Zr6InGa (space group Pm-3) by PBEsol => volume 20.9 Å³ per atom
K2SrMgBi2 (space group P-4m2) by MS-B86bl => volume 41.4 Å³ per atom
sodium magnesium silver fluoride (NaMgAgF6) (space group P312) by LDA => volume 12.2 Å³ per atom
Cd4MgSeTe4 (space group I-4m2) by SOGGA => energy of formation -0.44 eV per atom
Ca3BeN2O (space group P4/mmm) by MACE-MPA-0+D3(BJ) (machine-learned potential) => shear modulus (Hill average) 57.68 GPa, Young's modulus (Hill average) 145.6 GPa, elastic constant C11 195.7 GPa, elastic constant C12 54.35 GPa, elastic constant C13 45.62 GPa, elastic constant C33 235.9 GPa
ordered Mg0.5Zn0.5O (space group R3m), external pressure of 4 GPa by r2SCAN => lattice constant a 3.201 Å, lattice constant c 15.57 Å, density 4.388 g/cm³, mean distance to the nearest neighbour 1.949 Å, shortest distance from O to its first shell of neighbours 1.944 Å, longest distance from O to its first shell of neighbours 1.968 Å
ordered Sn0.25Ge0.75O2 (space group R-3) by rigid-ion Morse (force field) => highest zone-centre vibration of the computed cell 891.9 cm⁻¹
ordered InAs0.8Sb0.2 (space group I-4m2), +2.4% [001] uniaxial strain, lateral dimensions fixed by PBEsol => lowest optical phonon at the zone centre (negative if imaginary) 35.94 cm⁻¹
intermetallic V2Ni5Pd (space group I4/mmm) by r2SCAN => volume 11.6 Å³ per atom
LiRuGa2 (space group Fm-3m) by PBEsol => resistivity at 300 K 18.7 μΩ cm
Al4S4BrClI2 (space group P1) by PBEsol+D3(BJ) => computed smallest direct gap 1.739 eV
Ti6HfNb2In3 (space group Cmmm), -1.2% biaxial strain in the (001) plane by PET-OMat-S (machine-learned potential) => volume 18.8 Å³ per atom
intermetallic HfAu4Al3 (space group P4/mmm) by MS-B86bl => density of states within about 0.2 eV of the Fermi level 0.247 states/eV per atom
intermetallic Zr2Co2Ag (space group Immm), (001) plane strained biaxially by -1.5% by PBEsol => volume 15.7 Å³ per atom
intermetallic ScZr3 (space group Pmm2) by r2SCAN => volume 23.6 Å³ per atom
La4Se3O4 (space group Amm2), -2.4% biaxial strain in the (010) plane by PBEsol => volume 19.8 Å³ per atom [expt.: unstrained La4Se3O4 (Amm2): volume = 21.19 Å³/atom (diffraction)]
strontium calcium lead telluride (Sr2CaPbTe4) (space group P2/m) by PBEsol => volume 34.3 Å³ per atom
Ca4Sn2SeS7 (space group Pm) by r2SCAN => volume 23.3 Å³ per atom
Rb4Au4Se2TeS (space group Imm2) by r2SCAN => volume 33.7 Å³ per atom
sodium platinum iodide (Na2PtI6) (space group R-3), -3% [11-20] uniaxial strain by r2SCAN+D3(BJ) => energy relative to the unstrained cell 2.213 meV/atom, uniaxial stress, positive in tension -0.675 GPa
sodium tin arsenide (NaSnAs) (space group R3m) by PBEsol => computed smallest direct gap 0.626 eV [expt.: NaSnAs (P63mc): smallest direct gap = 0.76 eV (powder, diffuse reflectance)]
lanthanum lead tin oxide (La2PbSnO6) (space group R-3) by HSE06 => computed band gap 3.39 eV
MgCd2S2Te (space group P3m1), external pressure of 3 GPa by PET-OMAD-S (machine-learned potential) => lowest optical phonon at the zone centre (negative if imaginary) 29.53 cm⁻¹
barium silver silicide (BaAg2Si2) (space group I4/mmm), at the lattice parameters of BaAg2Ge2 by PBEsol => mean distance to the nearest neighbour 2.742 Å, mean distance from the Si site to its 5 nearest neighbours 2.643 Å